With r2SCAN+SOC, we obtain for Cu3GeN [#221] a volume of 12.4 Å³/atom.
With rVV10, we obtain for TaS2H [#160] a volume of 15.5 Å³/atom.
Experiment gives Y2C (R-3m) a volume of 22.71 Å³/atom (diffraction). Calculations on Y2C [Cmcm] with r2SCAN yield a volume of 23.6 Å³/atom.
Calculations on Sc2N [P63mc] with r2SCAN+D3(BJ) yield a volume of 15.8 Å³/atom.
With LDA, we obtain for Sr2SnPbBr8 [C2/m] a volume of 31.6 Å³/atom.
Calculations on Ga3PAsSb [#20] with r2SCAN yield a volume of 23.7 Å³/atom.
Calculations on GeSiC2 [P-6m2] (-1% uniaxial strain along [11-20]) with rev-vdW-DF2 yield a volume of 15.0 Å³/atom.
With r2SCAN+D3(BJ)-ATM, we obtain for TiGe [#62] a volume of 15.8 Å³/atom.
With r2SCAN+SOC, we obtain for Rh3Pd3Zn3InGa2 [#35] a volume of 14.3 Å³/atom.
With rVV10, we obtain for titanium monofluoride (TiF) [#166] (+1% equibiaxial strain in (0001)) a volume of 13.5 Å³/atom.
Calculations on PtS2Cl6 [P-1] with rVV10 yield a volume of 25.2 Å³/atom.
Calculations on ScGe2NbO6 [#38] with LDA yield a volume of 12.8 Å³/atom.
Measurements on TiAu (Pm-3m) find a volume of 17.23 Å³/atom (diffraction). Calculations on B19 TiAu [Pmma] with r2SCAN yield a volume of 16.9 Å³/atom.
In experiments on NiSi (Pnma), the volume is 12.09 Å³/atom (diffraction). Calculations on nickel monosilicide (NiSi) [#59] with r2SCAN yield a volume of 11.2 Å³/atom.
When Ni2CuSn (Fm-3m) is measured, the volume is 13.05 Å³/atom (diffraction). Calculations on Ni2CuSn [#139] with r2SCAN yield a volume of 12.9 Å³/atom.
Calculations on RuNi2Al3 [P4/mmm] with PBEsol yield a volume of 12.3 Å³/atom.